Calculated properties

Formula & Space group & Case & Functional & Remark & Result & expt. \\
\hline
trigonal Si3Ge2Sn & P3m1 & neutral v_Si (next to 3 Si and 1 Sn), 24-site supercell, all Δμ = 0 relative to the elemental phases & DFT-r2SCAN & doubtful: it includes the strain energy of another functional's geometry & E_form 1.66 eV & - \\
tetragonal Cs3TlSn2Cl12 & P-4m2 & - & DFT (LDA) & doubtful & orientationally averaged effective hole mass (harmonic average) 1.787 m0 & - \\
rhombohedral AlIn3O6 & R3 & - & DFT (LDA) & - & calculated E_gap 1.47 eV & - \\
cubic Ca3PCl3 & Pm-3m & neutral v_Ca, 28-site supercell, all Δμ = 0 relative to the elemental phases & MACE-MPA-0 (machine-learned potential) & - & E_form 3.33 eV & - \\
rock-salt RbBr & Fm-3m & S substituting for Br, 12.5% S & DFT-PBEsol & - & net μ_spin per cell 1 Bohr magnetons; maximum spin magnetic moment on a single atom 0.432 Bohr magnetons & - \\
2H-tin disulfide & - & 2D sheet, thickness of 3 layers & PBE+D3 & - & ionization energy 6.80 eV & SnS2 (P-3m1): ionisation energy = 6.54 eV \\
tetragonal HfTi2N3 & I4/mmm & (110) slab, 6.5 Å thick & MACE-MPA-0 (machine-learned potential) & - & surface energy 1.39 J/m^2 & - \\
BiSbTe3 & - & Si_Sb in a sheet, +0.8% in-plane biaxial strain, 25% Si doping & DFT-HSE06 & - & work function 5.19 eV & - \\
wurtzite zinc telluride & P6_3mc & (10-10) slab, 14.8 Å thick & PBE0@PBE & - & calculated lowest direct bandgap 3.183 eV & ZnTe (P63mc): band gap = 2.3 eV (nanostructure, micro-photoluminescence of single nanowires at room temperature) \\
cubic PtFeCo6 & Fm-3m & - & DFT-PBE & - & net magnetization 1.63 μB/atom & - \\
BaLaGaO4 & I4mm & neutral Ga vacancy, 35-atom cell, from the pure elements & PBE+D3 & doubtful: it includes the strain energy of another functional's geometry & E_form 7.54 eV & - \\
triclinic YLuSiGeO7 & P1 & - & DFT-PBEsol & - & electron effective mass m* 0.45 m0 & - \\
cubic MgZnIn4S8 & F-43m & - & SevenNet-0 (machine-learned potential) & - & formation energy from the elements -0.70 eV atom⁻¹ & - \\
tetragonal IrCoCdSi & P4mm & - & PET-OMat-S (machine-learned potential) & without LO-TO splitting & highest optical phonon frequency at Γ 368 cm⁻¹ & - \\
hexagonal gallium phosphide & - & (11-20) slab, 11.5 Å thick & SevenNet-l3i5 (machine-learned potential) & - & surface energy 0.62 J/m^2 & GaP (F-43m): surface energy = 2 J/m² (single crystal, (111) face, indentation bend fracture) \\
full-Heusler MnCo2Ge & - & (110) slab, 6.0 Å thick & DFT-PBEsol & - & net magnetization 1.06 μB/atom & - \\
rhombohedral Bi2TeI & R-3m & P_Te, 1 out of 8 & r2SCAN+D3(BJ)-ATM & - & substitutional energy 1.01 eV & - \\
GeSb2Se4 & R-3m & - & DFT-r2SCAN & doubtful & electronic density of states near the Fermi level (within about 0.2 eV) 0.329 states/eV per atom & - \\
rock-salt AlAs & Fm-3m & (110) surface, 13.0 Å film & optB88-vdW & - & N(EF) 0.246 states/eV per atom & - \\
NbWS2Se2 & P3m1 & Mo substituting for W, 1 in 4 & DFT (LDA) & - & electronic density of states near the Fermi level (within about 0.4 eV) 0.388 states/eV per atom & - \\
cubic Cu3AgCl4 & P-43m & - & r2SCAN+D3(BJ) & - & electron effective mass m* 0.27 m0 & - \\
epsilon-tantalum nitride & P-62m & (10-10) slab, 10.5 Å thick & DFT-PBEsol & - & surface energy 3.72 J/m^2 & - \\
tetragonal CsMnP & P4/nmm & - & DFT-PBEsol & - & average volume per atom 29.3 Å3/atom & volume = 26.67 Å³/atom (diffraction) \\
orthorhombic Mg2BiSb3O12 & Cmm2 & - & SevenNet-l3i5 (machine-learned potential) & - & average volume per atom 12.1 Å3/atom & - \\